Computed values

| formula | symmetry | system | functional | remark | result | lab value |
|---|---|---|---|---|---|---|
| tetragonal CuGa3P2S2 | P-4m2, no. 115 | - | MACE-MPA-0 (machine-learned potential) | - | K0 73 GPa | - |
| cubic Ti6PdAu | Pm-3, no. 200 | - | DFT (PBEsol) | without LO-TO splitting | highest Γ-point phonon frequency 297 1/cm | - |
| tetragonal Na2CuSbS4 | I-42m, no. 121 | - | PBEsol+U | - | computed band gap 1.1 eV | - |
| Hg3Zn2Te5 | R3m | - | DFT-LDA | doubtful: it includes the strain energy of another functional's geometry | ΔHf -0.2 eV atom⁻¹ | - |
| tetragonal ZnTiGa2 | P4/mmm, no. 123 | - | PET-MAD-S 1.6 (machine-learned potential) | without LO-TO splitting | highest Γ-point phonon frequency 262 1/cm | - |
| orthorhombic Cs2Li2MgZnS4 | C222, no. 21 | - | hybrid DFT (HSE06) | - | density ρ 3.416 g/cm^3; mean nearest-neighbour distance 2.666 angstrom; lattice constant a 5.839 angstrom; unit-cell parameter b 14.19 angstrom; c 5.840 angstrom; mean separation ⟨d⟩ between magnesium and its 4 closest neighbors 2.466 angstrom | - |
| monoclinic Al2In2PAs3 | C2/m, no. 12 | +3.6% (001) biaxial strain, out-of-plane dimension fixed | DFT-LDA | - | density of states within about 0.2 eV of the Fermi energy 0.454 states/eV per atom | - |
| Cs2LiYBr6 | Fm-3m | - | DFT-LDA | - | mean atomic volume 31 Å3/atom | - |
| cubic Fe2Co | Fd-3m, no. 227 | at the lattice parameters of Fe2Pd | hybrid DFT (HSE06) | doubtful; without LO-TO splitting | highest Γ-point phonon frequency 419 1/cm | - |
| monoclinic Be2Ge2PAs3 | C2, no. 5 | - | SCAN+rVV10 | - | ΔHf -0.3 eV atom⁻¹ | - |
| K2NiF4-type Ba2SnO4 | - | +2% [110] uniaxial strain | DFT (r2SCAN) | without LO-TO splitting | highest Γ-point phonon frequency 581 1/cm | - |
| cubic antiperovskite Sr3GeO | Pm-3m, no. 221 | - | MS-PBEl | - | mean atomic volume 27 Å3/atom | Sr3GeO (Pnma): volume 25.73 Å³/atom (diffraction) |
| tetragonal SrCaWMoO8 | I-4, no. 82 | - | DFT (r2SCAN) | without LO-TO splitting | highest Γ-point phonon frequency 924 1/cm | - |
| trigonal Cd5Hg3S8 | P3m1, no. 156 | - | DFT (PBEsol) | - | ΔHf -0.5 eV atom⁻¹ | - |
| scheelite-type CaMoO4 | - | +3% [110] uniaxial strain | PET-OMAD-S (machine-learned potential) | - | minimum optical phonon frequency ω_min at the Γ point (imaginary modes negative) 106.3 1/cm | - |
| monoclinic InSeF | C2/m, no. 12 | - | r²SCAN+D3(BJ) | - | ΔHf -1.6 eV atom⁻¹ | - |
| trigonal In4Sb2S3 | P-3m1, no. 164 | - | rVV10 | - | minimum optical phonon frequency ω_min at the Γ point (imaginary modes negative) 19.61 1/cm | - |
| orthorhombic SnSi11 | Pmm2, no. 25 | at the lattice parameters of GeSi11 | DFT (r2SCAN) | - | mean nearest-neighbour distance 2.339 angstrom; mean Sn-site bond distance (CN = 4) 2.516 angstrom | - |
| monoclinic ZnC4H4Se4 | C2, no. 5 | - | rMGGAC | - | computed band gap 2.3 eV | - |
| rhombohedral CdSiF6 | R-3, no. 148 | (10-10) biaxial strain, ε = -2% | vdW-DF3-opt1 | - | computed band gap 5.0 eV | - |
| monoclinic Hg4Mg2SeTe5 | Cm, no. 8 | - | SevenNet-l3i5 (machine-learned potential) | - | Hill-averaged shear modulus GH 11.75 GPa; modulus of elasticity (Hill average) 31.62 GPa; maximum phonon frequency at Γ (simulation cell) 232.9 1/cm; Poisson's ratio (Hill) 0.345; longitudinal wave velocity of the polycrystalline aggregate 2.837 km/s; polycrystalline transverse sound velocity 1.381 km/s | - |
| tetragonal LaCoGa3 | I4mm, no. 107 | at the lattice parameters of LaCoSi3 | DFT (r2SCAN) | - | mean nearest-neighbour distance 2.448 angstrom; mean radius of the first coordination shell around the gallium site 2.313 angstrom | - |
| tetragonal Cu2InBS4 | I-4, no. 82 | - | DFT (r2SCAN) | - | mean atomic volume 17 Å3/atom | - |
| rhombohedral NaSbF6 | R-3, no. 148 | - | DFT (PBEsol) | without LO-TO splitting | highest Γ-point phonon frequency 641 1/cm | - |